First-principles data

B4Co2FeNi (space group Pm, No. 6), +2% biaxial strain in the (010) plane / DFT (LDA) / volume: 8 Å³/atom
AlB4Sc (space group Pmmm, No. 47) / PET-OMat-S (machine-learned potential) / volume: 9 Å³/atom
CoPtPdNi (space group Pm) / PET-OMat-S (machine-learned potential) / volume: 13 Å³/atom
BaSnP2O8 (space group C2/m), -1.5% uniaxial strain along [010] / vdW-DF-C09 / volume: 14 Å³/atom; vs lab value: unstrained BaSnP2O8 (C2/m): volume 14.13 Å³/atom (293 K, diffraction)
ordered FeSn0.5Si0.5 (space group P-6m2, No. 187) / CHGNet 0.3.0 (machine-learned potential) / volume: 15 Å³/atom
BiCa4Cu2Pb (space group R-3m, No. 166) / DFT-PBE / volume: 27 Å³/atom
ordered Cd0.5Zn0.5O (space group P3m1, No. 156), -1% biaxial strain in the (0001) plane / PBE+D3(BJ) / volume: 14 Å³/atom
NiPdSi2 (space group Pmm2, No. 25) / DFT-PBEsol / volume: 13 Å³/atom
B2 RuAl (space group Pm-3m) / RPBE / volume: 14 Å³/atom; vs lab value: volume 13.39 Å³/atom (diffraction)
ReS2Te2Ti (space group P3m1, No. 156) / rev-vdW-DF2 / volume: 22 Å³/atom
CoCu (space group P3m1, No. 156) / PET-OMat-S (machine-learned potential) / volume: 11 Å³/atom
AlBiInP (space group R3m, No. 160) / PET-MAD-S 1.6 (machine-learned potential) / volume: 28 Å³/atom
wurtzite BAs (space group P63mc), -2.4% biaxial strain in the (0001) plane / DFT-r2SCAN / volume: 13 Å³/atom; vs lab value: unstrained BAs (F-43m): volume 13.63 Å³/atom (diffraction)
GaAlNSb (space group R3m) / rev-vdW-DF2 / volume: 19 Å³/atom
Pb3HfTi2O9 (space group Pmm2) / PW91 / volume: 14 Å³/atom
As2Ni4Zr (space group P4_2/mnm, No. 136), +2% biaxial strain in the (001) plane / PET-MAD-S 1.6 (machine-learned potential) / volume: 13 Å³/atom
ordered Sn0.4Ge0.6 (space group R-3m, No. 166), +0.8% biaxial strain in the (0001) plane / GFN1-xTB (tight binding) / volume: 28 Å³/atom
cubic FeLaO3 (space group Pm-3m, No. 221), at 2.5 GPa / DFT-PBE (remark: doubtful: the k-mesh, or the interpolation on it, may be too coarse) / volume: 12 Å³/atom; vs lab value: FeLaO3 (Pnma) at ambient pressure: volume 12.14 Å³/atom (275 K, diffraction)
Ge2MgSc (space group Amm2, No. 38), +0.8% biaxial strain in the (001) plane / PET-OMAD-S (machine-learned potential) / volume: 19 Å³/atom
BInP2 (space group R3m, No. 160), at 1.5 GPa / DFT-PBEsol / volume: 18 Å³/atom
SrSi2-type BaSi2 / PET-OMAD-S (machine-learned potential) / volume: 25 Å³/atom; vs lab value: BaSi2 (P-3m1): volume 25.20 Å³/atom (diffraction)
AlAs2B (space group Cm, No. 8), +1% biaxial strain in the (001) plane / PET-MAD-S 1.6 (machine-learned potential) / volume: 20 Å³/atom
Pb2ScSe6Ta (space group Fm-3m, No. 225) / DFT-r2SCAN / volume: 27 Å³/atom
SZn (space group P3m1, No. 156), -1% biaxial strain in the (0001) plane / DFT-PBEsol / volume: 19 Å³/atom; vs lab value: unstrained SZn (4-layer polytype, P63mc): volume 19.81 Å³/atom (diffraction)
CuPt-ordered InAs0.5Sb0.5 / DFT (LDA) / volume: 31 Å³/atom
NaSe3Ta (space group R3c, No. 161) / DFT-PBEsol / volume: 24 Å³/atom
B2 LaMg (space group Pm-3m, No. 221) / PET-OMat-S (machine-learned potential) / volume: 31 Å³/atom; vs lab value: volume 31.17 Å³/atom (diffraction)
AsIn4NSb2 (space group R3m, No. 160) / DFT (LDA) / volume: 27 Å³/atom
CoRuSi4 (space group R-3m, No. 166), at 1.5 GPa / DFT-r2SCAN / volume: 14 Å³/atom
SiO2 (space group P1) / PET-MAD-S 1.6 (machine-learned potential) / volume: 17 Å³/atom; vs lab value: volume 14.74 Å³/atom (diffraction)
wurtzite AsIn / DFT-PBEsol / volume: 28 Å³/atom; vs lab value: AsIn (F-43m): volume 27.79 Å³/atom (diffraction)
Fe3Mn (space group P-6m2, No. 187) / DFT-r2SCAN / volume: 10 Å³/atom